Mg2CdWSe6 (space group Imm2) by r2SCAN => volume 30.8 Å³/atom
Cu₂Cl₃ (space group R-3c) by SevenNet-l3i5 (machine-learned potential) => volume 18.8 Å³/atom
AgBa₃N (space group P6₃/mmc) by PET-OMat-S (machine-learned potential) => volume 36.4 Å³/atom
Fe₂CoPtNi₄ (space group Pmmm) by PET-OMat-S (machine-learned potential) => volume 11.7 Å³/atom
As₂GaN₃ (space group Pm) by PBEsol => volume 13.5 Å³/atom
Se (space group Pmma), +3% biaxial strain in the (001) plane by PBE+D3(BJ) (remark: doubtful: it relaxed to a cell whose proportions differ from the given one's by over 8%) => volume 22.4 Å³/atom; vs measured: unstrained Se (P21/c): volume = 30.28 Å³/atom (diffraction)
scandium(III) oxide (Sc₂O₃) (space group R-3c), -2% uniaxial strain along [1-100] by PET-OMat-S (machine-learned potential) => volume 11.9 Å³/atom; vs measured: unstrained Sc2O3 (Ia-3): volume = 11.80 Å³/atom (diffraction)
Ga₃NPAs (space group Cm) by PBEsol => volume 17.5 Å³/atom
FeCoB2 (space group Pmn21), +0.75% biaxial strain in the (010) plane by PBEsol => volume 7.7 Å³/atom
LiSbO3 (space group R-3), -4.5% biaxial strain in the (11-20) plane by SCAN => volume 10.4 Å³/atom; vs measured: unstrained LiSbO3 (Pnna): volume = 10.78 Å³/atom (diffraction)
potassium stannate (K₂SnO₃) (space group Pnma) by MACE-MPA-0 (machine-learned potential) => volume 18.5 Å³/atom; vs measured: volume = 17.66 Å³/atom (diffraction)
AlBNSb (space group P3m1) by rev-vdW-DF2 => volume 16.9 Å³/atom
HgZnSSe (space group P3m1) by PBEsol => volume 23.9 Å³/atom
MnWSb2 (space group P-3m1), at 6 GPa by PBEsol => volume 17.6 Å³/atom
Fe₂PdPt₃Ni₂ (space group Cmmm) by EAM (force field) => volume 12.8 Å³/atom
Sn₂GeTe₃ (space group P-3m1) by optB88-vdW => volume 32.5 Å³/atom